Simulation summary

compound, space group, case, theory, remark, result, expt.
La3PS2, #12, -, PET-MAD-S 1.6 (machine-learned potential), -, volume 26.1 Å³/atom, -
Y6NiBr10, P-1, "(001) surface, 8.3 Å film", HSE06, -, surface energy 0.07 J/m2, -
cubic TiC, -, -, LDA, -, density of states within about 0.4 eV of the Fermi level 0.166 states/eV per atom, -
Cs2NaScH6, -, "(110) surface slab, ca. 9 Å thick, outermost hydrogen exchanged for fluorine", r2SCAN, -, ionization energy 5.38 eV, -
Ag2MoBr6, -, "neutral Mo_Ag in a sheet, 36-atom cell, μi = μi(pure element)", LDA, doubtful: it includes the strain energy of another functional's geometry, defect formation energy 0.24 eV, -
NbMoSeTe3, #156, -, HSE06, -, density of states within about 0.4 eV of the Fermi level 0.174 states/eV per atom; spin polarisation near the Fermi level -38.86 %; largest spin moment on one atom 0.617 μB, -
Mo3RuGe4, R3, -, r2SCAN, -, density of states within about 0.4 eV of the Fermi level 0.713 states/eV per atom; energy of mixing from RuGe and MoGe in the P213 structure 25.78 meV/atom, -
CoTeO3, #62, -, r2SCAN, not the ground state, energy of formation -1.09 eV/atom, -
Mn2CoGe, #216, "Cr_Ge, on 1 of 8 sublattice sites", PBEsol, doubtful, density of states within about 0.4 eV of the Fermi level 0.769 states/eV per atom; spin polarisation near the Fermi level 54.17 %; net spin moment of the cell 25.98 μB; largest spin moment on one atom 3.120 μB, -
BiTe2Br4, P-1, "sheet, 2 layers", r2SCAN+rVV10, -, ionization energy 6.73 eV, -
CaCoMnGe2, #119, -, PET-OMat-S (machine-learned potential), -, energy of formation -0.40 eV/atom, -
Sc5BiSe4, #71, "neutral v_Sc (site 3 of 3), 30-atom supercell", HSE06, -, density of states within about 0.4 eV of the Fermi level 0.421 states/eV per atom, -
In2Al6AsSb7, P3m1, "Sn substituting for Sb (site 6 of 7), 1 in 28", r2SCAN, -, lattice constant a 4.376 Å; lattice constant c 28.93 Å; mean distance from the doped site to its 4 nearest neighbours 2.679 Å; change in volume per atom -0.034 %, -
FeCuPd8Pt, Cm, -, EAM (force field), -, bulk modulus 186 GPa, -
Sn2SeTe, I41/amd, -, PBEsol, -, volume 28.6 Å³/atom, -
VOF2, #44, "isolated sheet, number of layers: 2", rev-vdW-DF2, -, net moment 0.25 μB/atom, -
Ir2AuZn4, #65, "neutral v_Ir, 28-atom cell, μi = μi(pure element)", MACE-MPA-0 (machine-learned potential), -, defect formation energy 1.00 eV, -
AgSb2F12, #2, -, rVV10, -, volume 14.5 Å³/atom, volume 14.65 Å³/atom (diffraction)
FePt2 (101), #139, 13.2 Å thick, HSE06, -, work function 4.74 eV, -
TiSnS3Se (110), #44, 15.1 Å thick, HSE06, -, calculated band gap 1.15 eV, -
Cu3In (100), #139, 7.6 Å thick, HSE06, doubtful: it includes the strain energy of another functional's geometry, surface energy 1.18 J/m2, -
TiRhCu2, I4/mmm, "(100) surface, 7.1 Å film", LDA (VWN), -, density of states within about 0.2 eV of the Fermi level 0.644 states/eV per atom, -
PbNb2V2O11, #166, -, HSE06, -, energy of formation -2.50 eV/atom, -
MgCu2P2O8, #1, "Sb_P (site 2 of 2), on 1 of 8 sublattice sites", BEEF-vdW, -, calculated widest gap near the Fermi level 1.687 eV; calculated gap between filled and empty levels 0.483 eV, -
Sc2ZrZn, #123, "neutral Sc_Zr, 32-atom cell, μi = μi(pure element)", r2SCAN, -, defect formation energy 0.10 eV, -
Ag2GeSSe2 (100), #36, 18.2 Å thick, r2SCAN+D3(BJ)-ATM, -, calculated band gap 0.92 eV, -
SrHfSb2, R-3m, -, PBEsol, -, volume 28.9 Å³/atom, -
Zr4SnSe10, C2/m, "sheet, 2 layers", optB88-vdW, -, calculated band gap 0.37 eV, -
CaNi3CuB, #191, "Ag_Cu, on 1 of 6 sublattice sites", r2SCAN, -, density of states within about 0.4 eV of the Fermi level 0.359 states/eV per atom, -
Mg2SiO4, Fddd, -, MACE-MPA-0 (machine-learned potential), -, energy of formation -2.89 eV/atom, "Mg2SiO4 (Pnma): formation enthalpy -2176.9 kJ/mol (single crystal, 298.15 K, HF solution calorimetry)"
MgCd2ZnS4, R3m, -, HSE06, -, volume 23.4 Å³/atom, -
Cu2CdSiS4, I-42m, "(100) surface, 8.1 Å film", HSE06, -, electron affinity 5.16 eV, -